Simulation summary

Ti4InBi in Cmmm by DFT (r2SCAN) => volume 19.0 Å³/atom
HfCu2 in I4/mmm, no. 139 by DFT (r2SCAN) => volume 14.8 Å³/atom
YCuAuSi2 in I-4m2, no. 119 by DFT (r2SCAN) => volume 17.0 Å³/atom
Zr3Ni4As4 in Pm by DFT (r2SCAN) => volume 16.1 Å³/atom
Tl3Sr2USe6 in C2/m by r²SCAN+rVV10 => volume 30.7 Å³/atom
Sc2ZrPd3 in P4/mmm by DFT (r2SCAN) => volume 18.1 Å³/atom
NaCl-type PrBi by r²SCAN+rVV10 => volume 34.7 Å³/atom
HgPtAsO6 in P-31c, no. 163 by DFT (r2SCAN) => volume 12.1 Å³/atom
Sr3AgO4 in P4/mmm, no. 123 by DFT (r2SCAN) => volume 16.1 Å³/atom
In2BiP in I-42d by r²SCAN+rVV10 => volume 31.0 Å³/atom
Y4Cu2Ga5 in P2/m by DFT (r2SCAN) => volume 20.6 Å³/atom
FeV3S6 in P6322, no. 182 by DFT (r2SCAN) => volume 16.2 Å³/atom
K4AuBrCl2 in P2/m, no. 10 by r²SCAN+rVV10 => volume 32.7 Å³/atom
Na3Fe2O6 in C2, no. 5 by r²SCAN+U => volume 11.4 Å³/atom
La5In4Ge in P4/mmm by DFT (r2SCAN) => volume 29.9 Å³/atom
KLiMnBr4 in P21/m by r²SCAN+U+rVV10 => volume 29.2 Å³/atom
C10H16BrN3 in Cc, no. 9 by r²SCAN+rVV10 => volume 9.7 Å³/atom
Sc3Cu2Ga2 in Immm, no. 71 by DFT (r2SCAN) => volume 17.7 Å³/atom
CuNi2AsO6 in R3, no. 146 by r²SCAN+U => volume 9.6 Å³/atom
La2NiAg in P21/m, no. 11 by DFT (r2SCAN) => volume 25.9 Å³/atom
La7Pt2S2 in Imm2 by DFT (r2SCAN) => volume 28.5 Å³/atom
ScTa2B6 in P6/mmm, no. 191 by DFT (r2SCAN) => volume 9.2 Å³/atom
Co in Fm-3m by DFT (r2SCAN) => volume 10.8 Å³/atom; vs experiment: volume = 11.13 Å³/atom (291 K, diffraction)
CaAgBi in P63/mmc by r²SCAN+rVV10 => volume 26.7 Å³/atom